HfN₂Zr [P4/mmm, #123], under biaxial strain of +0.8% in the (001) plane; MACE-MPA-0 (machine-learned potential); mean atomic volume 12.1 Å³ per atom
Nb₃P₄Ta [C2, #5], ε_[100] = +1.5%, uniaxial; PET-OMAD-S (machine-learned potential); E(ε) − E(0) 3.509 meV per atom; σ_uniaxial (tensile > 0) 4.884 GPa
Ge₃Hf₅ [P6₃/mcm, #193], under biaxial strain of -1% in the (101̄0) plane; AM05; electronic density of states near the Fermi level (within about 0.4 eV) 0.481 states/eV per atom
AsPTa₂ [Imm2, #44]; MACE-MPA-0 (machine-learned potential); ΔHf -0.68 eV atom⁻¹
MoWZr [Imma, #74], under biaxial strain of +1% in the (001) plane; PBEsol; electronic density of states near the Fermi level (within about 0.2 eV) 0.506 states/eV per atom; E(ε) − E(0) 3.001 meV per atom; average of the two in-plane principal stresses (tension taken as positive) 2.771 GPa
B₃C₃Ce [R3m, #160]; PBEsol; net magnetic moment μ 0.02 μB/atom
KNbWO6 [Imma]; r2SCAN; electron band mass 0.77 m_e
La4Ti3O12 [R-3]; PBEsol (remark: doubtful: it includes the strain energy of another functional's geometry); ΔHf -3.46 eV atom⁻¹
Cl₃LiTl [Fm3̄m, #225]; PBE; direction-averaged hole mass mh (harmonic mean) 0.581 m_e
La2CuTiS6 [Fm-3m]; MACE-MPA-0 (machine-learned potential) (remark: without LO-TO splitting); highest optical phonon frequency at Γ 423 cm^-1
rock-salt calcium oxide [Fm3̄m, #225]; GW (G0W0 from PBE); calculated smallest direct gap 6.194 eV [experiment: smallest direct gap 6.88 eV (NaCl type, single crystal, 2 K, direct gap at X point)]
CrMo₂N₄Ta [P6̄m2, #187]; r2SCAN; electronic density of states near the Fermi level (within about 0.2 eV) 0.482 states/eV per atom
AlLa₂O₆Ru [R3̄, #148]; SevenNet-0 (machine-learned potential) (remark: without LO-TO splitting); highest optical phonon frequency at Γ 667 cm^-1
α-boron; PET-MAD-S 1.6 (machine-learned potential); mean atomic volume 7.1 Å³ per atom [experiment: volume 7.32 Å³/atom (diffraction)]
O₄SiTe [Cmmm, #65]; LDA; mean atomic volume 10.8 Å³ per atom
CuAu-ordered AsGa₂P; GW (G0W0 from PBE); calculated smallest direct gap 1.864 eV [experiment: GaP0.5As0.5 (alloy, F-43m): smallest direct gap 2.04 eV (polycrystal, 1e+17 carriers per cm³, 300 K, electroreflectance)]